Computed values

Within PBEsol, TiZrO₄ (P2/c, No. 13) (remark: without LO-TO splitting) is found to have an ω_max(Γ) of 801 cm-1. In the lab, TiZrO4 (alloy, Pbcn) shows a highest zone-centre phonon of 799 cm⁻¹ (Raman spectroscopy). Ga₂Tl₂Se₃Te (P3m1, No. 156) was studied in SevenNet-0+D3(BJ) (machine-learned potential) (remark: without LO-TO splitting), where its ω_max(Γ) equals 211 cm-1. Ta₃CuO₈ (Pmmn, No. 59) was studied in SevenNet-l3i5 (machine-learned potential) (remark: without LO-TO splitting), where its ω_max(Γ) equals 941 cm-1. A nanosheet of Ge₂SSe was studied in WC (remark: without LO-TO splitting), where its ω_max(Γ) equals 307 cm-1. Within MACE-MPA-0 (machine-learned potential), ZrCo₂CaO₆ (R32, No. 155) (remark: without LO-TO splitting) is found to have an ω_max(Γ) of 505 cm-1. BaMgGa4 (Pmmm) was studied in MACE-MPA-0 (machine-learned potential) (remark: without LO-TO splitting), where its ω_max(Γ) equals 244 cm-1. Al₃GaN₄ (P3m1, No. 156) ((0001) biaxial strain, ε = -1%) was studied in PBEsol (remark: without LO-TO splitting), where its ω_max(Γ) equals 817 cm-1. InTaS2Se2 (Pm) (+1% biaxial strain in the (100) plane, other dimensions held) was studied in PBE+D3(BJ) (remark: without LO-TO splitting), where its ω_max(Γ) equals 326 cm-1. A nanosheet of ZrNBr (+2% in-plane biaxial strain) was studied in SevenNet-l3i5+D3(BJ) (machine-learned potential) (remark: without LO-TO splitting), where its ω_max(Γ) equals 580 cm-1. Al₅P₄As (I4̄, No. 82) was studied in GFN1-xTB (tight binding) (remark: without LO-TO splitting), where its ω_max(Γ) equals 398 cm-1. TaN (P6₃/mmc, No. 194) was studied in PBEsol (remark: without LO-TO splitting), where its ω_max(Γ) equals 674 cm-1. Within PET-OMAD-S+D3(BJ) (machine-learned potential), Si₂GeN₄ (P2₁/m, No. 11) (uniaxial strain ε = -1% along [010]) (remark: without LO-TO splitting) is found to have an ω_max(Γ) of 1023 cm-1. A nanosheet of ZrS₂ (uniaxial Δa/a0 = +1.5%, with a the shortest lattice vector) was studied in PBE (remark: without LO-TO splitting), where its ω_max(Γ) equals 329 cm-1. Within SevenNet-l3i5 (machine-learned potential), PbCdSe2 (R3m) (remark: without LO-TO splitting) is found to have an ω_max(Γ) of 160 cm-1. InH₃O₃ (P6₃/m, No. 176) was studied in PBEsol (remark: without LO-TO splitting), where its ω_max(Γ) equals 3549 cm-1. MoPdGe (P-62m) was studied in PET-OMAD-S (machine-learned potential) (remark: without LO-TO splitting), where its ω_max(Γ) equals 288 cm-1. Within PBEsol, Ti₃HfO₈ (C222, No. 21) (remark: without LO-TO splitting) is found to have an ω_max(Γ) of 833 cm-1. NiPdCoMn (Pmmm, No. 47) was studied in PET-OMat-S (machine-learned potential) (remark: without LO-TO splitting), where its ω_max(Γ) equals 254 cm-1. Zr₃Hf₂O₁₀ (I4/mmm, No. 139) was studied in PBE (remark: without LO-TO splitting), where its ω_max(Γ) equals 670 cm-1. Within r2SCAN, a sheet of MoTe2 (-1.6% uniaxial strain in its plane, at right angles to a shortest lattice vector) (remark: without LO-TO splitting) is found to have an ω_max(Γ) of 293 cm-1. Within r2SCAN, VMn (Pm3̄m, No. 221) (remark: without LO-TO splitting) is found to have an ω_max(Γ) of 255 cm-1. Within Tersoff (force field), GeSi₅ (P2/m, No. 10) (under 2 GPa pressure) (remark: without LO-TO splitting) is found to have an ω_max(Γ) of 545 cm-1. antiperovskite InSc₃N was studied in PBEsol (remark: without LO-TO splitting), where its ω_max(Γ) equals 490 cm-1. AlInCdO₄ (R3m, No. 160) (uniaxial strain ε = -1.5% along [0001]) was studied in MACE-MPA-0 (machine-learned potential) (remark: without LO-TO splitting), where its ω_max(Γ) equals 660 cm-1.